Calculations on Pt2PdNiSi4 (Pm) (-1% biaxial strain in the (100) plane) with GGA-PBEsol yield a lattice parameter along the a axis of 5.493 angstrom, a lattice parameter b of 3.489 angstrom, a lattice parameter c of 5.812 angstrom, a mass per unit volume of 9.953 g/cm³, a mean nearest-neighbour (NN) spacing of 2.365 angstrom and a shortest bond length from Si to its first coordination sphere of 2.333 angstrom.
Calculations on 1T-nickel ditelluride (P-3m1) with PBE+D3(BJ) yield a lattice parameter along the a axis of 3.837 angstrom, a lattice parameter c of 5.121 angstrom, a mass per unit volume of 7.984 g/cm³, a mean nearest-neighbour (NN) spacing of 2.575 angstrom, a shortest bond length from Te to its first coordination sphere of 2.575 angstrom and a longest Te–neighbour distance in the first coordination sphere of 2.575 angstrom. Experiment gives it a = 3.869, c = 5.308 Å (melonite, cadmium iodide type) and a density of 7.575 g/cm³ (melonite, X-ray density).
With GGA-PBE, we obtain for Mn4Ta4Si7 (I4/mmm) a lattice parameter along the a axis of 12.76 angstrom and a lattice parameter c of 4.959 angstrom.
With GGA-PBEsol, we obtain for In5N2P3 (Imm2) a lattice parameter along the a axis of 3.883 angstrom, a lattice parameter b of 19.80 angstrom, a lattice parameter c of 5.423 angstrom, a mass per unit volume of 5.536 g/cm³ and a mean nearest-neighbour (NN) spacing of 2.310 angstrom.
Calculations on M-yttrium niobate (uniaxial strain ε = +0.75% along [001]) with GGA-PBEsol yield a lattice parameter along the a axis of 7.025 angstrom, a lattice parameter b of 10.89 angstrom, a lattice parameter c of 5.095 angstrom, a mass per unit volume of 5.614 g/cm³, a mean nearest-neighbour (NN) spacing of 1.952 angstrom and a shortest bond length from Y to its first coordination sphere of 2.299 angstrom. In the lab, YNbO4 (C2/c) shows a = 7.645, b = 10.999, c = 5.317 Å (structure refinement by Weitzel & Schröcke, on the paper's own axes). In the lab, unstrained YNbO4 (β-fergusonite, C2/c) shows a density of 5.57 g/cm³ (calculated from cell).
With GGA-PBE, we obtain for SrPbTi2O6 (I-42m) a lattice parameter along the a axis of 5.579 angstrom, a lattice parameter c of 7.914 angstrom, a mass per unit volume of 6.561 g/cm³ and a mean nearest-neighbour (NN) spacing of 2.122 angstrom.
With GGA-PBE, we obtain for ordered Zr0.5Ti0.5O2 (C2/m) (biaxially strained by -1% in the (001) plane) a lattice parameter along the a axis of 10.88 angstrom, a lattice parameter b of 3.879 angstrom, a lattice parameter c of 7.871 angstrom, a mass per unit volume of 4.329 g/cm³, a mean nearest-neighbour (NN) spacing of 1.979 angstrom and a shortest bond length from Ti to its first coordination sphere of 1.947 angstrom. As measured, unstrained Zr0.5Ti0.5O2 (orthorhombic, Pbcn) has a density of 5.15 g/cm³ (theoretical density from unit cell).
With GGA-PBE, we obtain for YSc2N3 (Immm) a lattice parameter along the a axis of 3.284 angstrom, a lattice parameter b of 4.676 angstrom, a lattice parameter c of 9.874 angstrom, a mass per unit volume of 4.838 g/cm³ and a mean nearest-neighbour (NN) spacing of 2.280 angstrom.
With GGA-PBEsol, we obtain for ordered Mg0.25Zn0.75O (Cm) (uniaxial strain ε = -0.5% along [001]) a lattice parameter along the a axis of 11.80 angstrom, a lattice parameter b of 3.262 angstrom, a lattice parameter c of 5.581 angstrom, a mass per unit volume of 4.987 g/cm³, a mean nearest-neighbour (NN) spacing of 1.968 angstrom and a shortest bond length from Mg to its first coordination sphere of 1.959 angstrom.
With r²SCAN, we obtain for antimony (Pm-3m) (P = 4.5 GPa) a lattice parameter along the a axis of 3.019 angstrom, a mass per unit volume of 7.350 g/cm³, a mean nearest-neighbour (NN) spacing of 3.019 angstrom, a shortest bond length from Sb to its first coordination sphere of 3.019 angstrom and a longest Sb–neighbour distance in the first coordination sphere of 3.019 angstrom. In the lab, Sb (Pm-3m) at ambient pressure shows a = 3.16 Å (diffraction). In the lab, Sb (phase not stated) at ambient pressure shows a density of 6.691 g/cm³ (298 K, compressed).
Calculations on Ba4BiAsSb2O12 (I4/mmm) (uniaxial strain ε = +1% along [001]) with GGA-PBEsol yield a lattice parameter along the a axis of 5.891 angstrom, a lattice parameter c of 17.07 angstrom, a mass per unit volume of 7.112 g/cm³, a mean nearest-neighbour (NN) spacing of 2.186 angstrom, a shortest bond length from Ba to its first coordination sphere of 2.950 angstrom and a longest Ba–neighbour distance in the first coordination sphere of 3.019 angstrom.
Calculations on PdCu3InBi (P-6m2) (P = 2 GPa) with r²SCAN yield a lattice parameter along the a axis of 4.558 angstrom, a lattice parameter c of 5.582 angstrom, a mass per unit volume of 10.27 g/cm³, a mean nearest-neighbour (NN) spacing of 2.598 angstrom, a shortest bond length from Bi to its first coordination sphere of 2.632 angstrom and a longest Bi–neighbour distance in the first coordination sphere of 3.042 angstrom.
Calculations on Cu2MnFeO4 (C2/c) with PBE+U yield a lattice parameter along the a axis of 8.278 angstrom, a lattice parameter b of 8.290 angstrom, a lattice parameter c of 6.497 angstrom and a cell angle beta (conventional cell) of 129.4 °.
Calculations on Ti2PtNiSi2 (P2_1/m) with GGA-PBEsol yield a lattice parameter along the a axis of 6.208 angstrom, a lattice parameter b of 3.707 angstrom, a lattice parameter c of 7.135 angstrom, a mass per unit volume of 8.206 g/cm³, a mean nearest-neighbour (NN) spacing of 2.401 angstrom and a cell angle beta (conventional cell) of 90.37 °.
Calculations on a 2D sheet of gallium(II) telluride with GGA-PBE yield a lattice parameter along the a axis of 4.132 angstrom, a mean nearest-neighbour (NN) spacing of 2.587 angstrom, a z_max − z_min of the atomic positions of 5.019 angstrom, a shortest bond length from Ga to its first coordination sphere of 2.470 angstrom and a longest Ga–neighbour distance in the first coordination sphere of 2.705 angstrom.
Calculations on Mg2TiGeO6 (R3) with DFT-LDA yield a lattice parameter along the a axis of 4.973 angstrom, a lattice parameter c of 13.61 angstrom, a mass per unit volume of 4.531 g/cm³ and a mean nearest-neighbour (NN) spacing of 1.889 angstrom.
With GGA-PBE, we obtain for NbPtSe2Te2 (P2/m) (remark: doubtful) a lattice parameter along the a axis of 6.585 angstrom.
With GGA-PBE, we obtain for Pb2BiNbO6 (Amm2) (uniaxial strain ε = +2% along [001]) a lattice parameter along the a axis of 8.044 angstrom, a lattice parameter b of 6.375 angstrom, a lattice parameter c of 7.162 angstrom, a mass per unit volume of 7.345 g/cm³, a mean nearest-neighbour (NN) spacing of 2.066 angstrom and a shortest bond length from Nb to its first coordination sphere of 1.827 angstrom.
Calculations on CdV2F12 (I-42d) with PBE+U yield a lattice parameter along the a axis of 7.999 angstrom and a lattice parameter c of 15.98 angstrom.
Calculations on BaAl2B2O7 (R32) (-3% biaxial strain in the (0001) plane) with GGA-PBEsol yield a lattice parameter along the a axis of 4.866 angstrom, a lattice parameter c of 25.40 angstrom, a mass per unit volume of 3.107 g/cm³, a mean nearest-neighbour (NN) spacing of 1.556 angstrom, a shortest bond length from O to its first coordination sphere of 1.370 angstrom and a longest O–neighbour distance in the first coordination sphere of 1.684 angstrom. In the lab, unstrained BaAl2B2O7 (R32) shows a = 5.001, c = 24.378 Å.
With GGA-PBE, we obtain for Li2HOI (Pnma) a lattice parameter along the a axis of 10.59 angstrom, a lattice parameter b of 5.624 angstrom, a lattice parameter c of 6.600 angstrom, a mass per unit volume of 2.667 g/cm³ and a mean nearest-neighbour (NN) spacing of 1.712 angstrom. In the lab, it shows a = 10.339, b = 5.567, c = 6.643 Å (diffraction, on the paper's own axes).
With GGA-PBE, we obtain for LaRu3Sn2 (P6/mmm) a lattice parameter along the a axis of 5.826 angstrom, a lattice parameter c of 4.161 angstrom, a mass per unit volume of 9.223 g/cm³ and a mean nearest-neighbour (NN) spacing of 2.790 angstrom.
Calculations on Ru2Rh (Cmcm) (uniaxial strain ε = -2.4% along [100]) with r²SCAN yield a lattice parameter along the a axis of 2.640 angstrom, a lattice parameter b of 14.18 angstrom, a lattice parameter c of 4.307 angstrom, a mass per unit volume of 12.57 g/cm³, a mean nearest-neighbour (NN) spacing of 2.640 angstrom and a shortest bond length from Rh to its first coordination sphere of 2.640 angstrom.
With GGA-PBE, we obtain for In2GaSb3 (C2221) a lattice parameter along the a axis of 6.508 angstrom, a lattice parameter b of 19.44 angstrom, a lattice parameter c of 6.492 angstrom, a mass per unit volume of 5.374 g/cm³ and a mean nearest-neighbour (NN) spacing of 2.762 angstrom.